Computed values

With r²SCAN+rVV10, we obtain for rhombohedral Bi$_{4}$As$_{2}$S$_{3}$ (R$\bar{3}$m) an E$_{form}$ of -0.21 eV atom⁻¹.
Calculations on G-lanthanum disilicate (P2$_{1}$/c) with HSE06 yield a volume of 14.4 Å³/atom. Experiment gives La2Si2O7 (P-1) a volume of 13.17 Å³/atom (diffraction).
Calculations on tetragonal Sc$_{2}$HfN$_{3}$ (I4/mmm) with r2SCAN yield a K$_{0}$ of 238 GPa.
Calculations on PdV2O6 (C2/c) with r2SCAN yield a mass per unit volume of 4.02 g/cm3, a formation energy with respect to competing phases of 12 meV atom⁻¹ and an atomization energy per atom of 5.41 eV atom⁻¹.
Calculations on trigonal SrZn$_{4}$O$_{5}$ (P3m1) with r2SCAN (remark: or more) yield a highest hole effective mass in any crystal direction of 50 m₀.
With r2SCAN, we obtain for a (131)-oriented surface of monoclinic ZrTi$_{5}$N$_{6}$ (C2/m) a surface energy per unit area of 1.47 J/m2.
Calculations on Hf2CoSi2 (C2/m) with r2SCAN yield a mass per unit volume of 10.16 g/cm3, a formation energy with respect to competing phases of -10 meV atom⁻¹, an atomization energy per atom of 6.20 eV atom⁻¹ and a DOS at the Fermi level of 0.33 per eV per atom.
Calculations on orthorhombic TmAuMo$_{2}$O$_{8}$ (Pmmn) with HSE06 yield an E$_{form}$ of -2.08 eV atom⁻¹.
With r2SCAN, we obtain for the hydrogen interstitial ($\mathrm{H_{i}}$) in trigonal TaMoBe$_{4}$ (P$\bar{3}$m1) a H binding energy (one added atom) of -0.08 eV, a relaxation volume of one H interstitial of 2.5 Å³ and a total magnetic moment of the cell with one extra H atom relative to the pristine cell of 0.00 μB.
Calculations on the (010) surface of ScSbS3 (Pnma) (atoms: as cut) with r²SCAN+rVV10 yield a depth of the valence band maximum below the vacuum level in semilocal DFT of 5.24 eV and an EA (semi-local DFT) of 3.60 eV.
With r2SCAN, we obtain for triclinic MnAl$_{3}$ (P$\bar{1}$) (no spin) a mass per unit volume of 3.91 g/cm3, an atomization energy per atom of 3.56 eV atom⁻¹ and a DOS at the Fermi level of 0.48 per eV per atom. In the lab, MnAl3 (phase not stated) shows a density of 3.896 g/cm³ (X-ray).
Calculations on monoclinic MgNb$_{3}$O$_{8}$ (Cm) with HSE06 yield a calculated band gap of 0.68 eV.